First-principles data

Crystal & Symmetry & Case & Theory & Remark & Bulk modulus [GPa] & experiment \\
\hline
1T-titanium diselenide & - & - & vdW-DF-cx & - & 41 & - \\
β-lead fluoride & - & - & optB86b-vdW & - & 73 & bulk modulus 64 GPa (neutron diffraction under pressure) \\
nickel chromite & Fd-3m & - & DFT (PBEsol) & - & 199 & NiCr2O4 (I41/amd): bulk modulus 183 GPa (powder, 300 K, synchrotron XRD in helium-loaded diamond-anvil cell) \\
stibnite (antimony trisulfide) & - & based on the r²SCAN-rVV10 crystal structure & RPA & Reuss's bound; only a stand-in for this quantity & 26 & bulk modulus 26.9 GPa (pressure-volume equation of state) \\
rhombohedral bismuth telluride & - & - & optB86b-vdW & - & 29 & bulk modulus 28.1 GPa (powder, equation-of-state fit below 3.2 GPa) \\
NaSi3BO8 & P-1 & - & vdW-DF3-opt2 & - & 75 & bulk modulus 68.7 GPa (triclinic feldspar, B ordered in T1o, high-pressure powder X-ray diffraction) \\
huntite-type YAB & - & - & rVV10 & - & 188 & - \\
cadmium telluride & - & - & LAK & - & 36 & bulk modulus 42 GPa (cubic ZnS type, mean cation polyhedral modulus, equals crystal's by symmetry) \\
cubic perovskite KMnF3 & Pm-3m & - & r2SCAN meta-GGA & - & 70 & bulk modulus 64.89 GPa (perovskite, single crystal, 298 K, adiabatic, ultrasonic pulse) \\
MgFe2O4 & Imma & - & HSEsol & - & 196 & MgFe2O4 (spinel, Fd-3m): bulk modulus 170.5 GPa (300 K, powder XRD equation of state) \\
diopside (calcium magnesium metasilicate) & - & - & DFT (PBEsol) & - & 107 & bulk modulus 113 GPa (clinopyroxene, elasticity measurement) \\
otavite (CdCO3) & R-3c & - & r2SCAN+rVV10, Reuss's bound, as under hydrostatic pressure & - & 104 & bulk modulus 97 GPa \\
delta-dinickel silicide & - & - & HSEsol & - & 217 & bulk modulus 147 GPa (Pbnm, third-order Birch-Murnaghan fit to 75 GPa, X-ray diffraction) \\
2H-molybdenum diselenide & - & - & BEEF-vdW & - & 29 & bulk modulus 45.7 GPa (2H, high-pressure X-ray diffraction) \\
akimotoite (magnesium metasilicate) & - & - & BEEF-vdW & - & 188 & bulk modulus 212 GPa (ilmenite, 300 K) \\
geversite (platinum diantimonide) & - & - & BEEF-vdW & - & 91 & - \\
wurtzite ZnS & P63mc & - & LAK & - & 79 & bulk modulus 76 GPa (single crystal) \\
hcp cadmium & - & - & revTPSS & - & 61 & bulk modulus 44.8 GPa (isothermal, piston-cylinder compression) \\
211 MAX phase vanadium aluminum carbide & - & - & OFR2 & - & 185 & bulk modulus 152 GPa (polycrystal, ultrasonic speeds of sound) \\
cubic aluminum phosphide & - & - & PBE0 & - & 91 & bulk modulus 95 GPa \\
B1 silver bromide & - & - & optB88-vdW & - & 45 & bulk modulus 40.5 GPa \\
Y3Fe5O12 & Ia-3d & - & RPBE & - & 133 & bulk modulus 161.5 GPa (garnet, single crystal, 296 K, from single-crystal stiffnesses) \\
hcp yttrium & - & - & revPBE & - & 39 & bulk modulus 41.2 GPa (hexagonal) \\
potassium cyanide & Pmmn & - & r2SCAN+D3 & - & 19 & KCN (NaCl type, Fm-3m): bulk modulus 14.3 GPa \\
Ni & Fm-3m & - & optB88-vdW & - & 202 & bulk modulus 183 GPa (fcc, polycrystal) \\
zircon-type LuPO4 & I41/amd & - & revPBE, Reuss's bound, as under hydrostatic pressure & - & 120 & bulk modulus 169.3 GPa (Hill average of elastic constants measured by Brillouin scattering) \\
Ti4AlN3 & P63/mmc & - & PBEsol, Reuss's bound at 300 K, on the crystal relaxed again in that & - & 202 & bulk modulus 216 GPa (MAX phase) \\
chalcopyrite zinc germanium phosphide & - & - & vdW-DF3-opt2 & - & 78 & bulk modulus 79 GPa (energy-dispersive x-ray diffraction in a diamond anvil cell) \\
CuSe3Br & Pmna & - & PBEsol, Reuss's bound at 300 K, on the crystal relaxed again in that & - & 13 & - \\
Re2P & Pnma & - & PET-OMat, Reuss's bound at 300 K, on a structure that the potential relaxed and DFT didn't & - & 274 & bulk modulus 304 GPa (powder) \\
spinel cadmium chromium selenide & Fd-3m & - & revPBE+D3 & D3 may have made this false & 78 & bulk modulus 81 GPa (powder, 300 K, synchrotron XRD in helium) \\
chalcopyrite zinc germanium arsenide & - & - & B3LYP & - & 60 & - \\